According to DFT-r2SCAN, a (2 2 1)-oriented surface of Cr3Si-type Mo3Si has a work function of 4.2 eV.
At the r2SCAN+U level, the (110) surface of ZnCrF5 (C2/c) shows a surface energy of 0.5 J/m².
According to time-dependent LDA, tetragonal V3B2 (P4/mbm) has a main peak of electron energy loss by TDDFT of 23.8 eV.
At the r2SCAN+D4 level, tetragonal NbHf2Te2 (I4/mmm) shows a net moment of 0.0 μB per atom.
According to DFT-r2SCAN, the (11-2) surface of KVO2(SO4)·H2O (P21/c) has a surface energy of 0.3 J/m².
According to DFT-r2SCAN, rhombohedral Al2AsP (R3m) has an energy of formation of -0.7 eV per atom.
At the r2SCAN+rVV10 level, orthorhombic SO2 (Aea2) shows a volume of 17 Å³ per atom. In experiments on it, the volume is 18.45 Å³/atom (143 K, diffraction).
According to DFT-r2SCAN, orthorhombic ZnBaOS (Cmcm) has a bulk modulus of 67 GPa.
According to DFT-r2SCAN, the (012) surface of YTaN2 (Pnma) has a work function of 2.8 eV.
According to DFT-r2SCAN, a (2 2 1)-oriented surface of orthorhombic Ga6Ba5O14 (Cmc2_1) has a surface energy of 0.9 J/m².
According to DFT-HSE06, CrVO4-type InPO4 (Cmcm) has an electronic permittivity of 2.92, a lowest optical vibration at Γ of 90 cm⁻¹ and a highest vibration at Γ, with the longitudinal shift of 1219 cm⁻¹.
At the DFT-HSE06 level, monoclinic Zr4Sr3BaSe12 (Pm) shows a calculated least direct gap of 0.87 eV.
According to r2SCAN+rVV10, monoclinic CdCa2Se3 (Cc) has a volume of 33 Å³ per atom.
According to DFT-r2SCAN, orthorhombic VYO3 (Pnma) has a density of 5.56 g/cm³, an energy above competing phases of -41 meV/atom and a cohesive energy of 6.77 eV/atom.
According to DFT-r2SCAN, Sr2CaWO6 (P21/c) has a density of 5.94 g/cm³, an energy above competing phases of -44 meV/atom and a cohesive energy of 6.12 eV/atom.
At the r2SCAN+DMFT at 600 K with no U on the anions and a fixed double counting, paramagnetic, from the conductivity under 0.5 eV level, Fe3RhAs8 (P2/m) shows a plasma energy of the conductivity under 0.5 eV by DMFT of 1.81 eV.